DFT results

| compound | space group | case | functional | remark | result | experiment |
|---|---|---|---|---|---|---|
| MgSn2 | R32 | neutral Sn-on-Mg antisite, 24-atom cell | MS-PBEl | doubtful | DOS within ~0.4 eV of E_F 0.418 states/eV per atom | - |
| tetragonal manganese disilicide (MnSi2) | #139 | (001) surface, 3.7 Å thick film | DFT (LDA) | - | net magnetization 0.80 μ_B/atom | - |
| cubic IrGe2 | #225 | neutral vacancy on the Ge sublattice, 24-atom host supercell | DFT-PBEsol | - | DOS within ~0.4 eV of E_F 0.508 states/eV per atom | - |
| orthorhombic Pt3AgCu8 | #47 | Cd incorporated on the Cu sublattice (site 4 of 5), substitution level 1/32 | DFT (r2SCAN) | - | DOS within ~0.4 eV of E_F 0.386 states/eV per atom | - |
| Rh8Pt | I4/mmm | (110) surface, 11.4 Å film | DFT-PBEsol | - | work function φ 5.26 eV | - |
| (101)-oriented tetragonal Ti5In4Al surface | #123 | 5.8 Å thick film | hybrid DFT (HSE06) | - | work function φ 3.43 eV | - |
| cubic Zn4Te3S | #215 | - | hybrid DFT (HSE06) | - | calculated bandgap 2.04 eV | - |
| (101)-oriented tetragonal V3Mo2Pd surface | #123 | 8.7 Å thick film | DFT-PBEsol | - | DOS within ~0.2 eV of E_F 0.904 states/eV per atom; near-E_F spin polarization 9.35 %; max. atomic spin moment m_s 1.244 Bohr magnetons | - |
| 1T-TiSSe | - | sheet, 3-layer | rev-vdW-DF2 | doubtful | work function φ 5.66 eV | - |
| (110)-oriented tetragonal Ba2Cd surface | #139 | 11.9 Å thick film | DFT-PBEsol | - | surface energy 0.42 J/m^2 | - |
| TmAl3 | Pm-3m | (111) surface, 4.8 Å film | DFT-PBEsol | - | surface energy 1.31 J/m^2 | - |
| (11-20)-oriented rhombohedral CdIn4P4Se surface | #160 | 4.2 Å thick film | HSE12 | - | calculated smallest direct gap 2.746 eV | - |
| (100)-oriented tetragonal Sr2NiO3Cl surface | #129 | 5.7 Å thick film | MACE-MPA-0 (machine-learned potential) | - | surface energy 0.80 J/m^2 | - |
| half-Heusler NiMnSb | F-43m | neutral Sb-on-Ni antisite, 24-atom cell | DFT-PBEsol | doubtful: two programs disagree under PBEsol | total magnetic moment per cell 33.23 Bohr magnetons | - |
| tetragonal Au2Ag | #139 | Cd incorporated on the Ag sublattice, substitution level 1/9 | HISS | - | DOS within ~0.4 eV of E_F 0.238 states/eV per atom | - |
| (110)-oriented cubic ZrIrPdAl surface | #216 | 9.0 Å thick film | DFT (LDA) | - | DOS within ~0.2 eV of E_F 0.644 states/eV per atom | - |
| monoclinic Ta2NbMoCo12 | #5 | neutral vacancy on the Co sublattice (site 1 of 6), 32-atom host supercell | DFT (r2SCAN) | - | DOS within ~0.4 eV of E_F 0.882 states/eV per atom | - |
| trigonal Rh3Ge2 | #164 | neutral vacancy on the Rh sublattice (12-fold site), 30-atom host supercell | hybrid DFT (HSE06) | doubtful | DOS within ~0.4 eV of E_F 0.242 states/eV per atom | - |
| Mn2Ni3 | C2/m | - | PBEsol+DMFT | - | largest local d moment surviving at long times in the paramagnet 0.686 Bohr magnetons; largest equal-time local magnetic moment of any d shell 2.176 Bohr magnetons; quasiparticle mass enhancement 1.861 | - |
| Ti6Rh7Al16 | Fm-3m | - | HSE12 | - | DOS within ~0.4 eV of E_F 0.360 states/eV per atom | - |
| monoclinic Sc3AsS | #11 | - | r²SCAN+rVV10 | - | DOS within ~0.4 eV of E_F 0.604 states/eV per atom | - |
| BaAu2GaSi | P4/nmm | neutral Ba vacancy, 30-atom cell, from the pure elements | PET-MAD-S 1.6 (machine-learned potential) | - | formation enthalpy 3.72 eV | - |
| monoclinic Li2BaSiSSe3 | #8 | Br incorporated on the Se sublattice (site 1 of 2), substitution level 1/12 | AM05 | - | total magnetic moment per cell 0.999 Bohr magnetons; max. atomic spin moment m_s 0.243 Bohr magnetons | - |
| orthorhombic Au6Mg5Cu3 | #38 | - | DFT (r2SCAN) | - | mean interatomic distance between copper and its 10 nearest neighbouring atoms 2.792 Å | - |
| Sr2Pd3P3 | Immm | - | r²SCAN+D3(BJ) | - | DOS within ~0.4 eV of E_F 0.343 states/eV per atom | - |
| orthorhombic In2Ga2As3Sb | #25 | Zn incorporated on the Ga sublattice (next to 4 As), substitution level 1/8 | hybrid DFT (HSE06) | doubtful | substitutional energy 0.70 eV | - |
| tetragonal perovskite potassium manganese fluoride | #140 | - | LDA+U | not the ground state | max. atomic spin moment m_s 4.548 Bohr magnetons | KMnF3 (Pnma): ordered moment 4.8 μB (for Mn, give or take 0.2, at 10 K, by neutron diffraction, on a powder) |
| trigonal RbGeO6I | #149 | - | GW (G0W0@PBEsol) | - | calculated widest DOS gap near the Fermi level E_F 5.308 eV; calculated energy separation between the highest filled and lowest empty states 5.308 eV | - |
| triclinic LaCoN3 | #2 | neutral vacancy on the N sublattice (4-fold site), 30-atom host supercell | r²SCAN+rVV10 | - | calculated widest DOS gap near the Fermi level E_F 0.314 eV; calculated energy separation between the highest filled and lowest empty states 0.314 eV | - |
| triclinic InGa5Al2Sb8 | #1 | neutral vacancy on the Sb sublattice (site 2 of 8), 32-atom supercell, elemental reference states | r²SCAN+D3(BJ)-ATM | doubtful: it includes the strain energy of another functional's geometry | formation enthalpy 2.78 eV | - |
| MgHfNi4 | F-43m | neutral Ni-on-Mg antisite, 24-atom cell, from the pure elements | AM05 | doubtful: it includes the strain energy of another functional's geometry | formation enthalpy -0.01 eV | - |
| cubic perovskite potassium copper fluoride | - | Fe incorporated on the Cu sublattice, substitution level 1/7 | DFT (r2SCAN) | doubtful: the cells may be in different spin or electronic states, so their differences needn't come from the stated change | substitutional energy -3.76 eV | - |